Simulation summary

compound; space group; case; method; remark; WF [eV]; lab value
rutile WO2; P42/mnm; (100) surface, 5.0 Å film; PBEsol; -; 6.04; WO2 (P21/c): work function = 4.95 eV
nickel monoaluminide(001) slab; P2_13; 6.9 Å thick film; PW91; -; 4.44; NiAl (Pm-3m): work function = 4.8 eV (single crystal, (110) face)
ZrCuSiAs; P4/nmm; (100) surface, 7.3 Å film; RPBE; -; 4.40; -
SnCuO2; P4mm; 2D form, 3L; LDA; doubtful; 5.28; -
PbSn3O8(010) slab; Cmmm; 3.5 Å thick film; PBE+D3(BJ); -; 6.31; -
WMoC(010) slab; P2_12_12; 5.2 Å thick film; PBE; -; 3.82; -
lanthanum hexaboride(111) slab; Pm-3m; 11.9 Å thick film; PBEsol; -; 4.05; work function = 2.8 eV (single crystal, (111) face, 300 K, field-emission retarding potential)
CuNi3; -; (111) film, about 8 Å thick, with Pt for the outermost Cu; PBEsol; -; 5.43; -
NiAs-type ferrous telluride(11-20) slab; -; 4.0 Å thick film; PBEsol; -; 4.37; FeTe (P4/nmm): work function = 4.43 eV (film, 10 layers, (001) face, UPS)
W2Mo3(100) slab; C2/m; 6.5 Å thick film; LDA; -; 4.44; -
1T-titanium(IV) selenide; -; 2D form, 2L; optB88-vdW; -; 5.66; -
RhAl3(111) slab; Pm-3m; 4.4 Å thick film; PBEsol; -; 4.74; -
TaNbP2(010) slab; Pc; 4.7 Å thick film; PBEsol; -; 4.74; -
TaWSi4(100) slab; C2/m; 8.0 Å thick film; r²SCAN; -; 4.34; -
PdNiSi2(010) slab; Pmn2_1; 5.4 Å thick film; PBEsol; -; 4.98; -
TiC; -; (001) film, about 9 Å thick, with Hf for the outermost Ti; WC; -; 3.82; -